Formula & Symmetry & Functional & Remark & Result & measured \\
\hline
MnCdS$_2$ & P3m1 & r²SCAN & - & largest atom-resolved magnetic moment 4.20 Bohr magnetons; magnetization 0.00 T; min(E$_{non}$-FM) − E$_{FM}$ -110 meV per magnetic atom & - \\
FeB$_2$O$_4$ & I-4 & r2SCAN+U & - & largest atom-resolved magnetic moment 3.44 Bohr magnetons; magnetization 0.00 T; min(E$_{non}$-FM) − E$_{FM}$ -14 meV per magnetic atom & - \\
Al$_2$MnMgO$_6$ & R3 & r2SCAN+U & the magnetic order is undecided & largest atom-resolved magnetic moment 2.65 Bohr magnetons; magnetization 0.39 T; min(E$_{non}$-FM) − E$_{FM}$ 0.0 meV per magnetic atom & - \\
ScMnCo4Al2 & R-3m & r²SCAN & the magnetic order is undecided & largest atom-resolved magnetic moment 3.08 Bohr magnetons; magnetization 0.50 T; abs(P(E$_F$)) 58 %; min(E$_{non}$-FM) − E$_{FM}$ 0.0 meV per magnetic atom & - \\
NbTaO$_3$F$_3$ & Cc & r²SCAN & - & largest atom-resolved magnetic moment 0.26 Bohr magnetons; magnetization 0.00 T; abs(P(E$_F$)) 0.00 %; min(E$_{non}$-FM) − E$_{FM}$ -7 meV per magnetic atom & - \\
monoclinic CuO & C2/c & HSE & - & largest atom-resolved magnetic moment 0.70 Bohr magnetons; magnetization 0.00 T; min(E$_{non}$-FM) − E$_{FM}$ -16 meV per magnetic atom & ordered moment = 0.65 μB (for Cu) \\
Cd3MnO4 & Pmn21 & r2SCAN+U & the magnetic order is undecided & largest atom-resolved magnetic moment 4.03 Bohr magnetons; magnetization 0.00 T; abs(P(E$_F$)) 0.00 %; min(E$_{non}$-FM) − E$_{FM}$ -3 meV per magnetic atom & - \\
Sn$_2$Co$_3$Ge & P6/mmm & r²SCAN & - & largest atom-resolved magnetic moment 1.15 Bohr magnetons; magnetization 0.00 T; abs(P(E$_F$)) 0.00 %; min(E$_{non}$-FM) − E$_{FM}$ -45 meV per magnetic atom & - \\
RuGaY$_2$O$_6$ & P2$_1$/c & r²SCAN & the magnetic order is undecided & largest atom-resolved magnetic moment 0.63 Bohr magnetons; magnetization 0.00 T; min(E$_{non}$-FM) − E$_{FM}$ -1 meV per magnetic atom & - \\
Pd$_3$CuO$_4$ & Pnnm & r2SCAN+U & - & largest atom-resolved magnetic moment 0.63 Bohr magnetons; magnetization 0.00 T; min(E$_{non}$-FM) − E$_{FM}$ -9 meV per magnetic atom & - \\
HfTi$_{3}$RhIr$_{3}$GeSb$_{3}$ & R3m & r²SCAN & the magnetic order is undecided & largest atom-resolved magnetic moment 0.33 Bohr magnetons; magnetization 0.00 T; abs(P(E$_F$)) 0.00 %; min(E$_{non}$-FM) − E$_{FM}$ -1 meV per magnetic atom & - \\
Cr$_4$CoMgO$_8$ & F-43m & r2SCAN+U & - & largest atom-resolved magnetic moment 2.49 Bohr magnetons; magnetization 0.00 T; min(E$_{non}$-FM) − E$_{FM}$ -37 meV per magnetic atom & - \\
InIr$_3$Ca$_2$ & R-3m & r²SCAN & the magnetic order is undecided & largest atom-resolved magnetic moment 0.25 Bohr magnetons; magnetization 0.07 T; abs(P(E$_F$)) 15 %; min(E$_{non}$-FM) − E$_{FM}$ 2 meV per magnetic atom & - \\
Mn$_2$Cu$_{10}$S$_7$ & Cc & r²SCAN & - & largest atom-resolved magnetic moment 4.11 Bohr magnetons; magnetization 0.00 T; min(E$_{non}$-FM) − E$_{FM}$ -141 meV per magnetic atom & - \\
WSCl2 & C2/m & r2SCAN+U+rVV10 & - & largest atom-resolved magnetic moment 1.79 Bohr magnetons; magnetization 0.00 T; min(E$_{non}$-FM) − E$_{FM}$ -327 meV per magnetic atom & - \\
VAl$_2$Se$_2$S$_2$ & P-3m1 & r2SCAN+rVV10 & - & largest atom-resolved magnetic moment 2.34 Bohr magnetons; magnetization 0.00 T; min(E$_{non}$-FM) − E$_{FM}$ -107 meV per magnetic atom & - \\
MoLiOF$_4$ & P4/n & r2SCAN+U+rVV10 & - & largest atom-resolved magnetic moment 0.44 Bohr magnetons; magnetization 0.00 T; min(E$_{non}$-FM) − E$_{FM}$ -1 meV per magnetic atom & - \\
PtCo$_3$ & Pmmn & r²SCAN & - & largest atom-resolved magnetic moment 2.06 Bohr magnetons; magnetization 1.47 T; abs(P(E$_F$)) 51 %; min(E$_{non}$-FM) − E$_{FM}$ 111 meV per magnetic atom & PtCo3 (phase not stated): saturation magnetisation = 1.382 T (chemically ordered) \\
TiSe & R-3m & r²SCAN & - & largest atom-resolved magnetic moment 0.99 Bohr magnetons; magnetization 0.00 T; abs(P(E$_F$)) 0.00 %; min(E$_{non}$-FM) − E$_{FM}$ -40 meV per magnetic atom & - \\
Ti$_2$O$_3$ & Immm & r²SCAN & - & largest atom-resolved magnetic moment 0.33 Bohr magnetons; magnetization 0.00 T; abs(P(E$_F$)) 0.00 % & - \\
V$_2$MnO$_6$ & P4$_2$/mnm & r2SCANh & - & largest atom-resolved magnetic moment 2.66 Bohr magnetons; magnetization 0.68 T; min(E$_{non}$-FM) − E$_{FM}$ 8 meV per magnetic atom & - \\
NiO$_2$ & Pnnm & r2SCAN+U & - & largest atom-resolved magnetic moment 1.66 Bohr magnetons; magnetization 0.00 T; min(E$_{non}$-FM) − E$_{FM}$ -22 meV per magnetic atom & - \\
VTl$_2$O$_3$ & Pnma & r2SCAN+U & the magnetic order is undecided & largest atom-resolved magnetic moment 0.74 Bohr magnetons; magnetization 0.10 T; min(E$_{non}$-FM) − E$_{FM}$ 0.0 meV per magnetic atom & - \\
Ba3MnO4(PO4) & R3m & HSE & - & largest atom-resolved magnetic moment 1.51 Bohr magnetons; magnetization 0.00 T; min(E$_{non}$-FM) − E$_{FM}$ -1 meV per magnetic atom & - \\
Sr3MgIrO6 & R-3c & r²SCAN & the magnetic order is undecided & largest atom-resolved magnetic moment 0.47 Bohr magnetons; magnetization 0.08 T; min(E$_{non}$-FM) − E$_{FM}$ 2 meV per magnetic atom & - \\
Tc$_{15}$CrZr$_4$MgSc$_3$ & P3m1 & r²SCAN & - & largest atom-resolved magnetic moment 2.30 Bohr magnetons; magnetization 0.05 T; abs(P(E$_F$)) 4 %; min(E$_{non}$-FM) − E$_{FM}$ 8.4 meV per magnetic atom & - \\
Ca$_2$AsSe & R-3m & r²SCAN & the magnetic order is undecided & largest atom-resolved magnetic moment 0.23 Bohr magnetons; magnetization 0.04 T; abs(P(E$_F$)) 0.00 %; min(E$_{non}$-FM) − E$_{FM}$ 0.3 meV per magnetic atom & - \\
paramelaconite (Cu$_4$O$_3$) & - & r2SCAN+U & - & largest atom-resolved magnetic moment 0.64 Bohr magnetons; magnetization 0.00 T; min(E$_{non}$-FM) − E$_{FM}$ -18 meV per magnetic atom & ordered moment = 0.46 μB (single crystal, for Cu, single-crystal neutron diffraction) \\
terbium iron chromium oxide (Tb$_{4}$FeCr$_{3}$O$_{12}$) & P2/m, No. 10 & r2SCAN+rVV10 & 4f moments left out & largest atom-resolved magnetic moment 3.82 Bohr magnetons; magnetization 0.00 T; min(E$_{non}$-FM) − E$_{FM}$ -37 meV per magnetic atom & - \\
PtNiFe & P3$_1$12 & r²SCAN & - & largest atom-resolved magnetic moment 3.25 Bohr magnetons; magnetization 1.26 T; abs(P(E$_F$)) 57 %; min(E$_{non}$-FM) − E$_{FM}$ 54 meV per magnetic atom & - \\
Cr$_{12}$Ni$_8$TlCs$_7$O$_{48}$ & R3 & r2SCAN+U & the magnetic order is undecided & largest atom-resolved magnetic moment 1.70 Bohr magnetons; magnetization 0.00 T; min(E$_{non}$-FM) − E$_{FM}$ -1 meV per magnetic atom & - \\
Ni$_3$Yb & R-3m & r²SCAN & the magnetic order is undecided & largest atom-resolved magnetic moment 0.48 Bohr magnetons; magnetization 0.27 T; abs(P(E$_F$)) 73 %; min(E$_{non}$-FM) − E$_{FM}$ -2 meV per magnetic atom & saturation moment per atom = 0.5 μB (probably not fully saturated) \\